With r2SCAN meta-GGA, we obtain for GeSi2O6 [C222] (-0.5% uniaxial deformation along [100]) (remark: doubtful) an orientationally averaged effective hole mass (harmonic average) of 2.876 m0.
Calculations on ZrSiO4 [I-4m2] with DFT (PBE) yield a frequency of the lowest Γ-point optical mode (negative values denote imaginary frequencies) of 103.7 cm⁻¹ and a mean electronic dielectric constant ε∞ of 4.103. As measured, ZrSiO4 (phase not stated) has an electronic permittivity of 3.8 (from refractive index squared).
Calculations on ordered Mg0.5Zn0.5O [R-3m] ((0001)-plane biaxial strain: +1%) with GLLB-SC (remark: doubtful) yield an orientationally averaged effective hole mass (harmonic average) of 1.383 m0.
With AM05, we obtain for CdSn3O4 (cadmium tin oxide) [P3m1] a calculated energy gap of 0.54 eV.
Calculations on InAlO3 [R-3c] with MACE-MPA-0 (machine-learned potential) yield a frequency of the lowest Γ-point optical mode (negative values denote imaginary frequencies) of -147.2 cm⁻¹.
Calculations on MnTiO3-I (biaxially strained by -4.5% in the (0001) plane, cell otherwise fixed) with r2SCAN meta-GGA (remark: doubtful) yield an effective mass of electrons of 2.25 m0.
Calculations on K2Mn2O3 (potassium manganese oxide) [P21/c] (biaxially strained by -2.25% in the (100) plane, cell otherwise fixed) with DFT (PBE) yield an average nearest-neighbor distance ⟨dNN⟩ of 2.191 angstrom, a shortest O nearest-neighbour distance of 1.996 angstrom and a maximum distance from O to its first-shell neighbors of 2.121 angstrom.
With DFT (PBE), we obtain for Er4Ni9In13 [P-6m2] a ΔHf of -0.24 eV atom⁻¹.
Calculations on LaGaO3 [Imma] with DFT (PBE) yield a length of lattice vector a of 5.543 angstrom, a lattice constant b of 7.863 angstrom, a lattice parameter c of 5.598 angstrom, a theoretical density of 6.986 g/cc, an average nearest-neighbor distance ⟨dNN⟩ of 2.082 angstrom and a shortest La nearest-neighbour distance of 2.385 angstrom. When LaGaO3 (perovskite, Pnma) is measured, the density is 7.208 g/cm³ (from unit-cell volume).
With PBE+D3(BJ), we obtain for HfZrVTe6 (hafnium zirconium vanadium telluride) [P3m1] (+4.5% strain along the [1-100] axis, no transverse cell relaxation) (remark: doubtful) an elastic strain energy of 11.12 meV/atom.
With MACE-MPA-0 (machine-learned potential), we obtain for Pb2GeSiO8 [P3m1] (remark: doubtful: it relaxed to a cell whose proportions differ from the given one's by over 8%) a cell volume per atom of 24.5 Å³/atom.
With DFT (PBEsol), we obtain for hcp Mg [P63/mmc] (+2% biaxial strain in the (0001) plane) a cell volume per atom of 23.2 Å³/atom. In the lab, unstrained Mg (P63/mmc) shows a volume of 23.79 Å³/atom (diffraction).
With PBE+D3(BJ), we obtain for NiPS3 [C2/m] (+3% strain along the [100] axis, no transverse cell relaxation) (remark: not the ground state) a density of electronic states g(E) within roughly 0.2 eV on either side of the Fermi level of 0.271 states/eV per atom, a spin polarisation near the Fermi level of -3.12 %, a largest local spin magnetic moment μ_spin of 1.200 μB, an elastic strain energy of 6.585 meV/atom and a uniaxial stress (tension positive) of 4.040 GPa. Experiment gives unstrained NiPS3 (monoclinic layered honeycomb, C2/m) an ordered moment of 1.05 μB (for Ni, quoted from earlier experiment).
Calculations on IrNiSi (iridium nickel silicide) [F-43m] with DFT (PBE) yield a cell volume per atom of 14.3 Å³/atom.
Calculations on a 2D sheet of Cr4S3OBr4 (isotropic in-plane strain of +0.5%) with PBE+U (remark: doubtful) yield an ionisation energy of 6.39 eV.
Calculations on Li2HfMoO6 (lithium hafnium molybdenum oxide) [R3] with GW (G0W0 from PBE) yield a calculated energy gap of 3.93 eV.
With DFT (PBEsol), we obtain for ScBa2TaO6 (scandium barium tantalum oxide) [P4/mmm] (P4/mmm-ordered, unlike-pair fraction 33%) a ΔE vs. Pmm2 order of 0.065 meV/atom.
With mBJ, we obtain for matlockite-type BaFI [P4/nmm] (+1.6% uniaxial strain along [100], other dimensions held) an effective mass of electrons of 0.54 m0.
With DFT (PBE), we obtain for ordered AlAs0.25Sb0.75 [P3m1] a C33 of 111.8 GPa and a C44 of 24.30 GPa.
With rev-vdW-DF2, we obtain for Ge2InSbTe5 [P3m1] (+1% uniaxial deformation along [11-20]) a length of lattice vector a of 4.243 angstrom, a lattice parameter c of 17.16 angstrom, a theoretical density of 6.290 g/cc, an average nearest-neighbor distance ⟨dNN⟩ of 2.932 angstrom, a shortest In nearest-neighbour distance of 2.931 angstrom and a maximum distance from In to its first-shell neighbors of 3.141 angstrom. Experiment gives unstrained Ge2InSbTe5 (trigonal, P-3m1) a density of 6.4356 g/cm³ (X-ray density from lattice parameters).
Calculations on Na2AgSbO4 [P-6m2] with DFT (PBE) yield a ΔHf of -0.98 eV atom⁻¹.
Calculations on ZrRu6Si6 (zirconium ruthenium silicide) [P6/mmm] with MACE-MPA-0 (machine-learned potential) yield a frequency of the lowest Γ-point optical mode (negative values denote imaginary frequencies) of -174.5 cm⁻¹.
With DFT-LDA, we obtain for TaN [P-6m2] a density of electronic states g(E) within roughly 0.2 eV on either side of the Fermi level of 0.038 states/eV per atom, a G_VRH of 266.3 GPa, an aggregate Young's modulus Y (VRH) of 648.3 GPa, a total-energy difference E − E_P-62m of 1.92 meV/atom, a Poisson's ratio from the Hill-averaged bulk and shear moduli of 0.217 and a speed of sound (longitudinal, polycrystalline) of 6.893 km s⁻¹. Measurements on TaN (hcp) find a Young's modulus of 575.6 GPa.
With DFT (PBEsol), we obtain for Sc2TaVAl2As2 [Pm] (under 6 GPa pressure) a maximum distance from V to its first-shell neighbors of 2.830 angstrom and a ΔV/V0 of -4.375 %.